Simulation summary

Task: estimate the DFT (r2SCAN) result for a neutral O vacancy (next to 4 Mg and 2 Ni) in Mg5Ni3O8 in R-3m (32-atom cell) (remark: doubtful: the moment doesn't fit the electron count, so bands are partly filled on this k-mesh).
Answer: cell spin magnetic moment 10.88 Bohr magnetons and largest local spin magnetic moment μ_spin 1.648 Bohr magnetons

Task: estimate the hybrid DFT (HSE06) result for YVO3 in Pnma.
Answer: theoretical energy separation between the highest filled and lowest empty states 2.399 eV and largest local spin magnetic moment μ_spin 1.851 Bohr magnetons
In experiments on it, the ordered moment is 1.72 μB (low-temperature perovskite phase (below 75 K), single crystal, for V, neutron diffraction magnetic refinement).

Q: What does PET-OMat-S (machine-learned potential) give for Cu2Al4AsPSe4 in C222?
A: The v_t (polycrystal) is 2.821 km s⁻¹ and the θ_D from elastic constants is 333.8 K.

Q: What does HSEsol+SOC give for the (100) surface of Ta3WMo2 in Cmmm (9.2 Å film) (remark: doubtful)?
A: The electronic DOS in a window of about ±0.2 eV centered on the Fermi energy is 0.650 states/eV per atom.

Q: What does DFT (r2SCAN) give for a potassium dopant on a strontium site in orthorhombic SrSnO3 in Pnma (site fraction 1/8)?
A: The cell parameter a is 5.729 angstrom, the b-axis length is 8.097 angstrom, the c lattice constant is 5.738 angstrom, the average distance from the dopant site to its 8 nearest neighbors is 2.822 angstrom and the ΔV/V (per-atom volumes) is 0.403 %.

Q: What does DFT-PBEsol give for Mg2CdZnO4 in I-42m?
A: The formation energy from the elements is -1.93 eV atom⁻¹.

Q: What does DFT-PBEsol give for the (100) facet of Hf2Ta3VC6 in C2/m (14.1 Å slab)?
A: The surface energy per unit area is 3.76 J/m^2.

Task: estimate the DFT (r2SCAN) result for Ba4Sn2SiGe9 in Cm (remark: doubtful: it includes the strain energy of another functional's geometry).
Answer: formation energy from the elements -0.30 eV atom⁻¹

Task: estimate the DFT-PBEsol result for a chromium dopant on a nickel site in NiTa2O6 in P4_2/mnm (site fraction 1/4) (remark: doubtful).
Answer: largest local spin magnetic moment μ_spin 2.494 Bohr magnetons

Task: estimate the hybrid DFT (HSE06) result for cubic perovskite BaSnO3.
Answer: theoretical widest DOS gap near the Fermi level E_F 2.605 eV and theoretical energy separation between the highest filled and lowest empty states 2.605 eV
As measured, it has a band gap of 3.1 eV (perovskite).

Q: What does PET-OMat-S (machine-learned potential) give for V7Ru in I4/mmm?
A: The elastic modulus C44 is 33.34 GPa, the Hill-averaged Poisson ratio is 0.385, the longitudinal wave speed c_L in a polycrystal is 6.061 km s⁻¹, the v_t (polycrystal) is 2.624 km s⁻¹ and the θ_D from elastic constants is 371.7 K.

Task: estimate the DFT-PBEsol result for an yttrium dopant on a lanthanum site (site 2 of 3) in La7Rh3 in P6_3mc (site fraction 1/28).
Answer: theoretical energy separation between the highest filled and lowest empty states 0.000 eV

Q: What does DFT (r2SCAN) give for the (100) facet of AgSbS2 in P4mm (11.0 Å slab)?
A: The CBM depth below vacuum is 4.01 eV.

Task: estimate the optB86b-vdW result for a strontium dopant on a calcium site in Ca2RhAl3 in R-3m (site fraction 1/8) (remark: doubtful: it includes the strain energy of another functional's geometry).
Answer: substitution energy E_sub 0.53 eV

Q: What does DFT (r2SCAN) give for the (11-20) surface of Ag3Cu in R-3m (7.0 Å film)?
A: The mean distance to the closest neighbouring atom is 2.674 angstrom, the film thickness measured between the outermost atomic centers is 5.754 angstrom and the minimum interatomic distance is 2.377 angstrom.

Task: estimate the DFT (r2SCAN) result for the (110) facet of FeCoGaSi in F-43m (5.9 Å slab) (remark: doubtful: the cells may be in different spin or electronic states, so their differences needn't come from the stated change).
Answer: surface energy per unit area 1.69 J/m^2

Q: What does rev-vdW-DF2 give for the (010) facet of Sc2TiRu3Si3 in Amm2 (11.6 Å slab)?
A: The vacuum work function is 4.04 eV.

Task: estimate the DFT (r2SCAN) result for a neutral Sb-on-Te antisite in USbTe in P4/nmm (24-atom cell).
Answer: electronic DOS in a window of about ±0.4 eV centered on the Fermi energy 0.968 states/eV per atom, spin polarization near the Fermi level 75.87 %, cell spin magnetic moment 20.33 Bohr magnetons and largest local spin magnetic moment μ_spin 2.543 Bohr magnetons

Q: What does SevenNet-l3i5 (machine-learned potential) give for a nickel dopant on a germanium site in chalcopyrite MgGeAs2 (site fraction 1/8)?
A: The substitution energy E_sub is 0.68 eV.

Q: What does DFT (LDA) give for the (10-10) surface of URhIn in P-62m (18.5 Å film)?
A: The vacuum work function is 3.59 eV.

Q: What does HSE06+SOC give for a nickel dopant on a rhodium site in a sheet of RhSbS3 (site fraction 1/8) (remark: doubtful)?
A: The CBM depth below vacuum is 5.56 eV.

Q: What does DFT (LDA) give for a gallium dopant on a tin site (next to 1 Ge, 1 Si and 2 Sn) in Sn3Ge5Si6 in P1 (site fraction 1/6)?
A: The theoretical energy separation between the highest filled and lowest empty states is 0.000 eV.

Q: What does DFT-PBEsol give for a cadmium dopant on a gold site in K3Au3As2 in R-3m (site fraction 1/12)?
A: The substitution energy E_sub is 0.69 eV.

Q: What does hybrid DFT (HSE06) give for GaPb7S4Te4 in P1 (middle dopant–dopant configuration) (remark: doubtful: it includes the strain energy of another functional's geometry)?
A: The defect–defect interaction energy (negative if attractive) is -0.679 eV.